Computed values

| Formula | Space group | System | experiment | Theory | Remark | Result |
|---|---|---|---|---|---|---|
| Ge4S2SeTe | Cm | - | - | r²SCAN | doubtful: it relaxed to a cell whose proportions differ from the given one's by over 8% | bulk elastic modulus 30 GPa |
| Zr3SeS5 | R3 | under biaxial strain of -1% in the (0001) plane | - | HSE06+D3 | without LO-TO splitting | ω_max(Γ) 342 cm^-1 |
| Ni2Mo | Fd-3m | - | - | WC | - | density of states within about 0.2 eV of the Fermi energy 1.323 states/eV per atom |
| Co2CaO6 | P-31m | uniaxial strain ∥ [11-20]: +0.75% | - | HSE | - | magnetic moment 0.44 μB/atom |
| SnZrO4 | P-421m | superlattice with a 2 + 2 repeat | - | G0W0+BSE | - | refractive index at 589 nm including excitonic effects 2.080 |
| In2CCl2 | P-3m1 | - | - | r²SCAN | - | volume 20.3 Å3/atom |
| CdGe2SeTe2 | P3m1 | - | - | rVV10 | - | E_form -0.21 eV per atom |
| InAu3Sb2 | I4/mmm | - | - | DFT-LDA | - | density of states within about 0.2 eV of the Fermi energy 0.416 states/eV per atom |
| Zn2CdMgTe4 | R3m | - | - | PET-MAD-S 1.6 (machine-learned potential) | - | bulk elastic modulus 41 GPa |
| Al4Se4BrClI2 | P1 | - | - | r2SCAN+D3(BJ) | - | mass per unit volume 3.629 g cm⁻³; average nearest-neighbour interatomic distance 2.356 Å; unit cell dimension a 7.630 Å; length of lattice vector b 7.716 Å; c-axis lattice parameter 7.944 Å; average distance from the Se site to its 3 nearest neighbors 2.442 Å |
| V2GeN | P63/mmc | cell parameters taken from Ti2GeN | - | HSE | - | density of states within about 0.2 eV of the Fermi energy 0.647 states/eV per atom |
| vulcanite CuTe | - | under biaxial strain of +3% in the (001) plane | CuTe (Pmmn): a = 3.149, b = 4.086, c = 6.946 Å (on the paper's own axes); unstrained CuTe (orthorhombic, Pmmn): density 7.09 g/cm³ (298 K) | r2SCAN+D3(BJ) | - | unit cell dimension a 3.301 Å; length of lattice vector b 4.093 Å; c-axis lattice parameter 6.815 Å; mass per unit volume 6.894 g cm⁻³; average nearest-neighbour interatomic distance 2.600 Å; shortest Te nearest-neighbour distance 2.600 Å |
| Ga6N2P2BiSb | P1 | - | - | r²SCAN | - | E_form -0.16 eV per atom |
| PtCo3GeSi3 | R3 | - | - | PET-OMat-S (machine-learned potential) | - | E_form -0.43 eV per atom |
| KY2NbO6 | R3 | - | - | r2SCAN+D3(BJ) | doubtful | reciprocal of the direction-averaged inverse hole effective mass 2.628 m_e |
| Cd2Mg2STe3 | Pmm2 | - | - | r2SCAN-L | - | E_form -0.85 eV per atom |